4H-silicon carbide [P63mc, no. 186]
functional: HSEsol
calculated E_gap: 3.11 eV
observed: band gap 3.27 eV (4H)

Rb2PtC2 [P-3m1, no. 164]
functional: DFT (PBE)
mean atomic volume: 27.2 Å³/atom
observed: volume 26.08 Å³/atom (diffraction)